Computed values

Task: estimate the DFT-PBEsol result for Ca$_4$SbS$_2$Cl in No. 139 (at the lattice parameters of Ca$_4$AsS$_2$Cl).
Answer: bulk modulus 61 GPa

Task: estimate the DFT-PBEsol result for PdFeSb in No. 129 (uudd state).
Answer: density of states within about 0.4 eV of the Fermi level 0.803 states/eV per atom, largest spin moment on one atom 2.361 μB and energy relative to the parallel start 38.03 meV per Fe atom

Q: What does AM05 give for MgNa$_2$H$_4$ in No. 139?
A: The lowest optical phonon at the zone centre (negative if imaginary) is 94.26 cm⁻¹.

Q: What does vdW-DF-cx give for ZnCd$_2$Mg$_2$S$_5$ in No. 44?
A: The hole mass (harmonic mean over directions) is 0.515 m_e.

Task: estimate the r²SCAN+D3(BJ) result for Sn$_3$Hf$_2$Te$_{10}$ in No. 164 (+2% biaxial (0001) strain at constant perpendicular cell length).
Answer: density of states within about 0.4 eV of the Fermi level 0.301 states/eV per atom, energy relative to the unstrained cell 7.511 meV/atom and mean in-plane stress, positive in tension 1.797 GPa

Task: estimate the HISS result for NiPt$_2$Zr in No. 139.
Answer: lowest optical phonon at the zone centre (negative if imaginary) 111.9 cm⁻¹

Task: estimate the DFT-PBEsol result for PtCo$_2$FeN in No. 123 (ε$_{biax}$ = -1% in the (001) plane).
Answer: net magnetic moment 1.17 μB per atom

Q: What does EV93 give for RuY$_2$LiO$_6$ in No. 14?
A: The largest spin moment on one atom is 1.985 μB.

Task: estimate the HISS result for MnCa$_2$O$_3$Br in No. 129 (remark: not the ground state).
Answer: largest spin moment on one atom 3.400 μB

Q: What does vdW-DF-cx give for delafossite CoCuO$_2$?
A: The volume is 9.8 Å³ per atom.
As measured, it has a volume of 10.05 Å³/atom (diffraction).

Q: What does RPA@r²SCAN give for BiCsS$_2$ in No. 160 (remark: doubtful: it includes the strain energy of another functional's geometry)?
A: The formation energy is -0.96 eV per atom.

Q: What does r²SCAN+rVV10 give for PdSe$_2$ (palladium diselenide) in No. 14 (ε$_{biax}$ = -2% in the (010) plane)?
A: The energy relative to the unstrained cell is 6.860 meV/atom and the mean in-plane stress, positive in tension is -2.551 GPa.

Q: What does LAK give for MoTiN in No. 109 (uniaxial [110] strain of -1%)?
A: The density of states within about 0.2 eV of the Fermi level is 0.682 states/eV per atom.

Task: estimate the GAM result for Zr2Pt6B in Fm-3m.
Answer: calculated band gap 0.00 eV

Task: estimate the DD-r²SCANH result for C6Cl4S4 in P21/c (-1.2% uniaxial strain along [001]).
Answer: calculated band gap 3.20 eV

Q: What does rev-vdW-DF2 give for LaFCl$_2$ in No. 194 (ε$_{biax}$ = +1.6% in the (0001) plane)?
A: The energy relative to the unstrained cell is 5.654 meV/atom and the mean in-plane stress, positive in tension is 2.315 GPa.

Q: What does DFT-PBEsol give for ZnHgSSe in No. 10?
A: The elastic Debye temperature is 242.5 K.

Task: estimate the DFT-HSE06 result for antifluorite magnesium germanide in No. 225.
Answer: calculated smallest direct gap 1.721 eV
When Mg2Ge (Fm-3m) is measured, the smallest direct gap is 1.64 eV.

Q: What does DFT-r2SCAN give for InAlCu$_4$S$_6$ in No. 8 (uniaxial [001] strain of +2%)?
A: The longest distance from Cu to its first shell of neighbours is 2.354 Å and the mean transverse strain is -0.667 %.

Q: What does PET-OMat-S (machine-learned potential) give for Co2Pd4Ni3 in C2/m?
A: The shear modulus (Hill average) is 56.34 GPa, the Young's modulus (Hill average) is 152.6 GPa, the Poisson's ratio (Hill average) is 0.354, the longitudinal speed of sound in a polycrystal is 4.940 km/s, the transverse speed of sound in a polycrystal is 2.349 km/s and the elastic Debye temperature is 334.6 K.

Q: What does CHGNet 0.3.0 (machine-learned potential) give for W$_2$ZnLa$_2$Ba$_2$O$_{12}$ in No. 148 (remark: without LO-TO splitting)?
A: The highest zone-center phonon frequency is 746 cm⁻¹.

Task: estimate the HSE06+D3(BJ) result for RhCrTe in No. 63 (under 4 GPa pressure).
Answer: calculated band gap 0.00 eV

Q: What does DFT-PBEsol give for TaHfBa$_2$O$_6$ in No. 123 (ε$_{biax}$ = +2% in the (110) plane)?
A: The volume is 14.3 Å³ per atom.

Task: estimate the N12-SX result for SnAg$_2$SrS$_4$ in No. 23 (uniaxial [010] strain of -2.4%).
Answer: calculated smallest direct gap 1.870 eV